{"formula": "rhombohedral intermetallic RuPt2AgCu4", "sg": "#166", "xc": "DFT-r2SCAN", "volume [A^3/atom]": 13.5}
{"formula": "chalcopyrite cadmium tin arsenide", "xc": "PET-OMat-S (machine-learned potential)", "volume [A^3/atom]": 29.6}
{"formula": "cubic yttrium carbide (Y4C3)", "sg": "#220", "case": "under 3 GPa", "xc": "DFT-PBEsol", "volume [A^3/atom]": 16.3}
{"formula": "orthorhombic intermetallic Ti4Ru3Al", "sg": "#47", "xc": "DFT-PBEsol", "volume [A^3/atom]": 14.4}
{"formula": "orthorhombic calcium cerium palladium arsenide (CaCePd2As2)", "sg": "#51", "case": "-1.6% uniaxial deformation along [001]", "xc": "PET-OMat-S (machine-learned potential)", "volume [A^3/atom]": 21.2}
{"formula": "orthorhombic zirconium cobalt silicide (ZrCoSi)", "sg": "#62", "xc": "HISS", "volume [A^3/atom]": 14.3}
{"formula": "Co2NiGa3", "sg": "P4/mmm", "xc": "OFR2", "volume [A^3/atom]": 11.5}
{"formula": "Cd3ZnSe4", "sg": "R3m", "xc": "DFT (LDA)", "volume [A^3/atom]": 25.5}
{"formula": "monoclinic LaTlInYSe4", "sg": "#10", "xc": "PET-MAD-S 1.6 (machine-learned potential)", "volume [A^3/atom]": 30.5}
{"formula": "orthorhombic intermetallic Ti5Ga3", "sg": "#65", "experiment": "Ti5Ga3 (P63/mcm): volume = 16.55 Å³/atom (diffraction)", "xc": "DFT (LDA)", "volume [A^3/atom]": 15.0}
{"formula": "Li3AsO4", "sg": "P-43n", "case": "+1.5% biaxial strain in the (001) plane", "xc": "DFT-r2SCAN", "volume [A^3/atom]": 10.4}
{"formula": "cubic barium iron lead oxide (Ba2FePbO6)", "sg": "#225", "case": "under 9 GPa", "xc": "DFT-PBEsol", "remark": "not the ground state", "volume [A^3/atom]": 13.0}
{"formula": "orthorhombic ordered Ta1.5Nb0.5WAg", "sg": "#25", "case": "under 12 GPa", "xc": "MACE-MPA-0 (machine-learned potential)", "volume [A^3/atom]": 16.5}
{"formula": "orthorhombic tantalum nickel boride (TaNi2B4)", "sg": "#71", "xc": "r2SCAN+rVV10", "volume [A^3/atom]": 8.5}
{"formula": "orthorhombic intermetallic Fe3Co3Pd2", "sg": "#69", "xc": "DFT-PBEsol", "volume [A^3/atom]": 11.9}
{"formula": "tetragonal CHN", "sg": "#107", "case": "under 0.5 GPa", "xc": "rVV10", "volume [A^3/atom]": 11.8}
{"formula": "tetragonal indium tin sulfide (In2SnS)", "sg": "#122", "case": "(001) plane strained biaxially by +1.5%", "xc": "WC", "volume [A^3/atom]": 31.5}
{"formula": "tetragonal barium iridium oxide (Ba2IrO4)", "sg": "#139", "xc": "DFT-PBEsol", "volume [A^3/atom]": 15.0}
{"formula": "tetragonal Rb2BaSiSe4", "sg": "#121", "xc": "PBEsol+D3", "volume [A^3/atom]": 33.5}
{"formula": "CS14", "sg": "R-3m", "case": "at 6 GPa", "experiment": "CS14 (R-3m) at ambient pressure: volume = 25.30 Å³/atom (diffraction)", "xc": "DFT (LDA)", "volume [A^3/atom]": 18.5}
{"formula": "B2 CoGa", "sg": "Pm-3m", "case": "at 10 GPa", "experiment": "CoGa (Pm-3m) at ambient pressure: volume = 11.98 Å³/atom (diffraction)", "xc": "DFT (LDA)", "volume [A^3/atom]": 10.7}
{"formula": "Sn3In6Te11Se", "sg": "Cm", "xc": "r2SCAN+rVV10", "volume [A^3/atom]": 31.1}
{"formula": "triclinic ordered CoAl0.5In0.5O4", "sg": "#2", "case": "FM spin arrangement", "xc": "DFT-PBEsol", "volume [A^3/atom]": 9.6}
{"formula": "Mn6NiAl", "sg": "Pm-3", "xc": "PET-OMat-S (machine-learned potential)", "volume [A^3/atom]": 11.2}
{"formula": "ErPdO2", "sg": "R-3m", "xc": "SevenNet-0 (machine-learned potential)", "volume [A^3/atom]": 16.1}
{"formula": "triclinic Cu2HgSnS2Se2", "sg": "#1", "case": "under 1 GPa", "xc": "PET-OMat-S (machine-learned potential)", "volume [A^3/atom]": 23.2}
{"formula": "tetragonal intermetallic MgAu8", "sg": "#139", "xc": "DFT-PBEsol", "volume [A^3/atom]": 16.9}
{"formula": "Co5PbGe", "sg": "P4/mmm", "xc": "DFT-PBEsol", "volume [A^3/atom]": 13.0}
{"formula": "orthorhombic ordered CrSeCl0.5I0.5", "sg": "#25", "case": "(001) plane strained biaxially by +1%", "xc": "rev-vdW-DF2", "volume [A^3/atom]": 24.4}
{"formula": "PdPt6", "sg": "C2/m", "xc": "EAM (force field)", "volume [A^3/atom]": 15.0}
{"formula": "monoclinic intermetallic SrSn2", "sg": "#12", "xc": "PET-OMAD-S (machine-learned potential)", "volume [A^3/atom]": 32.1}
{"formula": "TiMnTe4", "sg": "P-3m1", "xc": "r2SCAN+rVV10", "volume [A^3/atom]": 27.2}